DFT results

compound; space group; system; method; remark; result; measured
TiS2; -; nanosheet; LDA; doubtful; WF 5.93 eV; -
monoclinic FeNiO2; C2/m; uniaxial [010] strain of +1%, laterally clamped; SevenNet-l3i5 (machine-learned potential); doubtful: it relaxed to a cell whose proportions differ from the given one's by over 8%; "E(ε) − E(0) 0.997 meV/atom; σ_uniaxial (tensile > 0) 3.138 GPa"; -
orthorhombic BAlAsSb; Pmm2; -; PBEsol+D3(BJ); -; atomic volume 20.1 Å3/atom; -
tetragonal MgPb2O3; P4mm; -; HSE06@PBE; -; theoretical smallest direct gap 2.865 eV; -
hexagonal MoW2N3; P-62c; +2% equibiaxial strain in (11-20); GGA-PBEsol; -; "electronic density of states near the Fermi level (within about 0.4 eV) 0.453 states/eV per atom; mean biaxial stress (tension positive) 10.69 GPa"; -
Cu8O3S; P-42m; +2% uniaxial strain along [110]; MACE-MPA-0+D3(BJ) (machine-learned potential); doubtful: it relaxed to a cell whose proportions differ from the given one's by over 8%; "E(ε) − E(0) -0.118 meV/atom; σ_uniaxial (tensile > 0) -0.282 GPa"; -
trigonal Cs2PbSiO4; P-3m1; -; MACE-MPA-0 (machine-learned potential); -; lowest zone-centre optic mode frequency (negative when imaginary) -363.6 cm⁻¹; -
LaY3O6; R3; -0.5% biaxial strain in the (0001) plane; GGA-PBEsol; -; theoretical band-gap energy 4.21 eV; -
rhombohedral Ga3Al2N3Bi2; R3m; -; GGA-PBEsol; -; atomic volume 17.2 Å3/atom; -
TaW3Mo2N6; P3m1; -; WC; -; electronic density of states near the Fermi level (within about 0.4 eV) 0.504 states/eV per atom; -
GdPtBi; P42/mmc; -; LDA (VWN); -; highest spin magnetic moment among all atomic sites 6.937 Bohr magnetons; GdPtBi (half-Heusler (MgAgAs type), F-43m): ordered moment = 7.6 μB (for Gd, 0 K, neutron powder diffraction)
monoclinic MoFeAl6; C2/m; -1.2% equibiaxial strain in (100); MACE-MPA-0 (machine-learned potential); -; atomic volume 13.8 Å3/atom; -
tetragonal H4ScNF4; I4/mcm; at 4 GPa; r²SCAN+D3(BJ); -; atomic volume 9.2 Å3/atom; H4ScNF4 (Pnma) at ambient pressure: volume = 10.73 Å³/atom (93 K, diffraction)
orthorhombic CuBiSCl2; Cmcm; under uniaxial strain of -2% in the [100] direction; LDA; -; "E(ε) − E(0) 1.204 meV/atom; σ_uniaxial (tensile > 0) -0.941 GPa"; -
Rb2GeSe3; C2/m; +3% biaxial strain in the (001) plane, other dimensions held; PBE0@PBE; -; theoretical band-gap energy 3.21 eV; -
tetragonal Ge2HfNbO6; P4/mmm; -; MACE-MPA-0 (machine-learned potential); -; ΔHf -2.08 eV/atom; -